{"compound": "rock-salt zirconium nitride", "space_group": "Fm-3m, No. 225", "method": "TPSS", "atomic volume [Å³ per atom]": 12, "measured": "volume = 11.99 Å³/atom (diffraction)"}
{"compound": "Mn2InSb", "space_group": "P-6m2, No. 187", "method": "DFT (PBEsol)", "atomic volume [Å³ per atom]": 18}
{"compound": "Sb2TiAlO6", "space_group": "I4/m, No. 87", "system": "at p = 12 GPa", "method": "PET-OMat-S (machine-learned potential)", "atomic volume [Å³ per atom]": 11}
{"compound": "AlSb", "space_group": "F-43m", "system": "at 3 GPa", "method": "r2SCAN meta-GGA", "atomic volume [Å³ per atom]": 28, "measured": "AlSb (F-43m) at ambient pressure: volume = 28.86 Å³/atom (diffraction)"}
{"compound": "BN", "space_group": "Fmm2", "method": "DFT-LDA", "atomic volume [Å³ per atom]": 9, "measured": "BN (F-43m): volume = 5.91 Å³/atom (diffraction)"}
{"compound": "GeSi2", "space_group": "P-3m1, No. 164", "system": "-3.6% isotropic strain within the (0001) plane", "method": "GFN1-xTB (tight binding)", "atomic volume [Å³ per atom]": 22}
{"compound": "Hf3VCN3", "space_group": "I4mm, No. 107", "system": "+0.5% isotropic strain within the (001) plane", "method": "DFT (PBE)", "remark": "doubtful", "atomic volume [Å³ per atom]": 11}
{"compound": "Cu2CdGeTe4", "space_group": "I-4, No. 82", "system": "+1.5% isotropic strain within the (110) plane", "method": "PET-OMAD-S (machine-learned potential)", "atomic volume [Å³ per atom]": 29}
{"compound": "AlB3N3P", "space_group": "Imm2", "system": "at 6 GPa", "method": "GFN1-xTB (tight binding)", "atomic volume [Å³ per atom]": 10}
{"compound": "BaAgAs", "space_group": "P6_3/mmc, No. 194", "method": "PBE+D3(BJ)", "atomic volume [Å³ per atom]": 27, "measured": "volume = 27.32 Å³/atom (diffraction)"}
{"compound": "Ir2NiCoAl4", "space_group": "Cmmm", "method": "SevenNet-0 (machine-learned potential)", "atomic volume [Å³ per atom]": 13}
{"compound": "Ga6AlN3As4", "space_group": "R3m", "method": "DFT (PBEsol)", "atomic volume [Å³ per atom]": 18}